## Mg3NiIn3Ge2 (P-62m), (10-10) surface, 18.8 Å film
LDA results
WF: 4.2 eV

## K₂VBr₆ (potassium vanadium bromide) (Fm3̄m, no. 225), (1 1 1)-oriented surface, 5.9 Å thick layer
r2SCAN+D3(BJ)-ATM results
remark: doubtful: the run may have ended in a false, metastable or unconverged electronic or spin state
WF: 6.0 eV

## intermetallic BaRh₂Zn₂(1 0 0) slab (I4/mmm, no. 139), 4.5 Å thick layer
vdW-DF3-opt2 results
WF: 3.7 eV

## IrSnSe4 (C2/m), sheet, 4 layers
LDA results
WF: 5.8 eV

## MoMnAs (molybdenum manganese arsenide), slab model of the (110) surface, ≈8-Å-thick layer, indices in the ordered crystal's lattice basis
PBEsol results
WF: 4.4 eV

## YPt₄Ge (yttrium platinum germanide), slab model of the (001) surface, slab thickness of about 14 Å, indexed in the ordered cell, Y atoms nearest the surface replaced with La
r2SCAN results
WF: 3.1 eV

## ScAuAg, (110) film, about 7 Å thick, with Cd for the outermost Ag
r2SCAN results
WF: 4.3 eV

## PtV2Te6, neutral Pt-on-V antisite in a sheet, 27-atom cell
MS-B86bl results
remark: doubtful
WF: 4.7 eV

## Ni₂AgSi (nickel silver silicide), slab model of the (110) surface, ≈8-Å-thick layer, indices in the ordered crystal's lattice basis
SOGGA results
WF: 4.6 eV

## intermetallic Rh₃CuGa₄(1 0 0) slab (I4/mmm, no. 139), 8.0 Å thick layer
r2SCAN results
WF: 4.7 eV

## intermetallic Hf₂Zn(1 0 0) slab (I4/mmm, no. 139), 11.2 Å thick layer
r2SCAN+SOC results
WF: 3.7 eV

## intermetallic MgYAl₄, slab model of the (100) surface, approximately 9 Å in thickness, {11-20}-oriented in the parent hexagonal frame, cadmium in place of the outermost magnesium
HSEsol results
WF: 4.1 eV

## ordered Pt₂Ge₀.₂Si₀.₈(1 0 0) slab (C2/m, no. 12), 10.2 Å thick layer
MS1 results
WF: 5.3 eV

## In₂Ga₄Te₃S₃, I substituting for Te (next to 3 Ga) in a sheet, on 1 of 9 sublattice sites
PBEsol results
remark: doubtful
WF: 4.2 eV

## intermetallic Ta₂W₂Mo(112̄0) slab (R3̄m, no. 166), 9.0 Å thick layer
PBEsol results
WF: 4.8 eV

## Y8IrZn2 (C2/m), (110) surface, 9.6 Å film
HSE06 results
WF: 3.1 eV

## MgRuCoSi (magnesium ruthenium cobalt silicide) (F4̄3m, no. 216), (1 1 0)-oriented surface, 8.2 Å thick layer
HSE06 results
WF: 4.0 eV

## intermetallic ScAu₈Ag₂, slab model of the (100) surface, slab thickness of about 14 Å, indexed in the ordered cell, Ag atoms nearest the surface replaced with Zn
vdW-DF-cx results
WF: 4.2 eV

## Hf2ZrTiN4 (C2/m), (010) surface, 4.7 Å film
LDA results
WF: 3.3 eV

## HfTiVSe₆ (hafnium titanium vanadium selenide) (Cm, no. 8), 2D slab, layer count 2
r2SCAN results
WF: 5.8 eV

## Hf₆In₅Sb (hafnium indium antimonide) (Cmmm, no. 65), (0 1 0)-oriented surface, 19.8 Å thick layer
r2SCAN+SOC results
WF: 3.9 eV

## BaRh2In (R-3m), (11-20) surface, 9.2 Å film
vdW-DF3-opt2 results
WF: 3.6 eV

## Ba₃Ge₄ (barium germanide) (Immm, no. 71), (0 1 0)-oriented surface, 5.0 Å thick layer
HISS results
WF: 2.4 eV

## La₂NiGaSi₂ (lanthanum nickel gallium silicide) (Imm2, no. 44), (1 0 0)-oriented surface, 4.1 Å thick layer
r2SCAN results
WF: 2.6 eV

## InGaTe (indium gallium telluride), slab model of the (112̄0) surface, thickness ≈ 8 Å, Y substituted for the outermost In
r2SCAN results
WF: 4.1 eV

## Hf₃NbAl₂C₂ (hafnium niobium aluminum carbide) (P3m1, no. 156), (112̄0)-oriented surface, 8.0 Å thick layer
PBEsol results
WF: 3.3 eV

## intermetallic BaAg₂Sn₂(1 0 0) slab (I4/mmm, no. 139), 4.8 Å thick layer
PBEsol results
WF: 3.7 eV

## IrSi (iridium silicide) (P2₁/c, no. 14), (0 1 0)-oriented surface, 6.8 Å thick layer
r2SCAN results
WF: 4.8 eV
measured: IrSi (Pnma): work function = 5.08 eV (photoemission in UHV)

## intermetallic MgZrPtAg(1 1 0) slab (F4̄3m, no. 216), 9.3 Å thick layer
BLYP results
WF: 3.6 eV

## CaRh2GeP (I4mm), (100) surface, 10.1 Å film
MS0 results
WF: 4.0 eV

## Pd₂Te₃ (palladium telluride) (P3̄m1, no. 164), (101̄0)-oriented surface, 14.2 Å thick layer
PBEsol results
WF: 4.8 eV

## Ta8Mo (I4/mmm), (101) surface, 12.3 Å film
vdW-DF-C09 results
WF: 3.4 eV